Na2SiO3 (sodium metasilicate) (space group Cmc21) by DD-r2SCANH => bandgap difference (lowest direct − fundamental, DD-r2SCANH) 0.31 eV
SmPdSn (space group Pnma) by r2SCAN meta-GGA => volume per atom 22.9 Å3/atom [experiment: volume 22.48 Å³/atom (diffraction)]